Task: estimate the r2SCAN+rVV10 result for Ta2V3Fe [R-3m].
Answer: density of states within about 0.2 eV of the Fermi energy 0.806 states/eV per atom

Task: estimate the PBEsol result for SrZrRhAl [F-43m, cubic].
Answer: VRH shear modulus G 20.10 GPa, polycrystalline Young's modulus (Hill) 56.49 GPa, second-order elastic constant C11 140.1 GPa, second-order elastic constant C12 78.67 GPa and second-order elastic constant C44 15.05 GPa

Q: What does HSE06 give for SnPtS3Se [Cm, monoclinic]?
A: The calculated Eg is 1.27 eV.

Q: What does r2SCAN+rVV10 give for trigonal GST-147 (+2.4% uniaxial strain along [1-100], other dimensions held)?
A: The lowest ω_opt(Γ) (< 0 if imaginary) is -38.79 cm^-1.

Task: estimate the r2SCAN result for Sn2GeSi5 [P-42m, tetragonal].
Answer: lowest ω_opt(Γ) (< 0 if imaginary) 78.03 cm^-1

Q: What does LDA give for LaCuSb [P63/mmc, hexagonal]?
A: The cell volume per atom is 23.3 Å³/atom.

Task: estimate the PET-MAD-S 1.6 (machine-learned potential) result for Rb4ZnAs2 [R-3m].
Answer: second-order elastic constant C44 4.59 GPa, ν_VRH 0.304, polycrystalline longitudinal sound velocity 2.689 km s⁻¹, transverse elastic wave velocity in the polycrystal 1.426 km s⁻¹ and elastic-constant Debye temperature TD 137.9 K

Task: estimate the r2SCAN result for In4Al2NAs5 [Pm, monoclinic].
Answer: E_f -0.33 eV/atom

Q: What does PBEsol give for Mn5Ga [Cmmm, orthorhombic]?
A: The polycrystalline longitudinal sound velocity is 6.481 km s⁻¹, the transverse elastic wave velocity in the polycrystal is 3.440 km s⁻¹ and the elastic-constant Debye temperature TD is 512.9 K.

Task: estimate the rev-vdW-DF2 result for InB3P2As2 [P3m1].
Answer: density of states within about 0.2 eV of the Fermi energy 0.166 states/eV per atom

Q: What does HSE06 give for MgAc2O4 [I4/mmm, tetragonal] (remark: without LO-TO splitting)?
A: The highest optical phonon frequency at Γ is 661 cm^-1.

Q: What does PBEsol+DMFT give for YCo [P21/m]?
A: The largest long-lived d-shell local moment in the paramagnetic state is 0.257 μ_B, the max. d-shell μ_inst is 1.461 μ_B and the quasiparticle mass enhancement factor m*/mb is 1.413.

Q: What does optB88-vdW give for ScRhPt2 [P4/mmm, tetragonal] (+2% uniaxial strain along [100])?
A: The density of states within about 0.2 eV of the Fermi energy is 0.912 states/eV per atom, the average Fermi velocity is 3.952 10⁵ m/s, the strain energy Es is 3.855 meV/atom and the axial stress under uniaxial loading (tensile positive) is 3.917 GPa.

Q: What does r2SCANh give for CdSnZn2Te4 [I-4, tetragonal] (-0.75% uniaxial strain along [001])?
A: The calculated Eg is 0.99 eV.

Task: estimate the r2SCAN result for Mg2PN3 [Cmc21, orthorhombic] (+2% biaxial strain in the (100) plane).
Answer: calculated Eg 4.07 eV
In experiments on unstrained Mg2PN3 (Cmc21), the band gap is 5.0 eV (powder, diffuse reflectance).

Task: estimate the PBEsol result for MoW2N6 [C222, orthorhombic].
Answer: effective mass of electrons 0.23 m0

Task: estimate the MACE-MPA-0 (machine-learned potential) result for In3BAsSb3 [R3m, rhombohedral].
Answer: cell volume per atom 30.1 Å³/atom

Q: What does PET-OMat-S (machine-learned potential) give for 8H-silicon carbide (+1% biaxial strain in the (0001) plane, other dimensions held)?
A: The strain energy Es is 3.688 meV/atom and the mean in-plane normal stress in the tension-positive convention is 5.500 GPa.

Task: estimate the WC result for MnFe2Si [Fm-3m, cubic].
Answer: magnetization M 0.75 μB/atom
In experiments on it, the saturation moment per atom is 0.575 μB (saturation magnetization).

Task: estimate the r2SCAN result for Ca2SiGeO6 [Fm-3m, cubic].
Answer: ⟨ε∞⟩ 3.709, orientationally averaged refractive index in the long-wavelength limit 1.926 and birefringence (ne − no) 0.000

Task: estimate the SOGGA result for LaZn4In [Cmmm, orthorhombic].
Answer: cell volume per atom 18.7 Å³/atom

Task: estimate the evGW0@r2SCAN result for NaGeSb [P63mc] (+1% biaxial strain in the (0001) plane).
Answer: calculated minimum direct band gap 0.841 eV

Q: What does r2SCAN give for MoIrPt8 [P4/m, tetragonal]?
A: The cell volume per atom is 15.1 Å³/atom.

Task: estimate the HISS result for HfTaPdSb3 [I212121, orthorhombic].
Answer: cell volume per atom 20.9 Å³/atom

Q: What does PBEsol give for BeAg2GeS4 [I-4, tetragonal]?
A: The lowest ω_opt(Γ) (< 0 if imaginary) is 35.80 cm^-1, the ⟨ε∞⟩ is 7.847 and the orientationally averaged refractive index in the long-wavelength limit is 2.801.

Task: estimate the PET-OMat-S (machine-learned potential) result for MgCdSnS3 [P3m1, trigonal].
Answer: K0 64 GPa

Task: estimate the rev-vdW-DF2 result for Sc4PAsBiSb [P2/m, monoclinic].
Answer: density of states within about 0.2 eV of the Fermi energy 0.231 states/eV per atom

Task: estimate the HSE06 result for LuYTa2O8 [P2, monoclinic].
Answer: effective mass of electrons 1.80 m0

Q: What does PBEsol give for ScIrRhSi2 [I-4m2, tetragonal]?
A: The K0 is 189 GPa.

Q: What does r2SCAN+SOC give for Ti3WAl4 [C2/m, monoclinic]?
A: The density of states within about 0.2 eV of the Fermi energy is 0.656 states/eV per atom.

Task: estimate the PBEsol result for Ga4Se7S [P1, triclinic] (remark: doubtful).
Answer: total (electronic + ionic) dielectric constant 16.4

Task: estimate the BEEF-vdW result for CaLi2As2 [P-3m1, trigonal].
Answer: E_f -0.60 eV/atom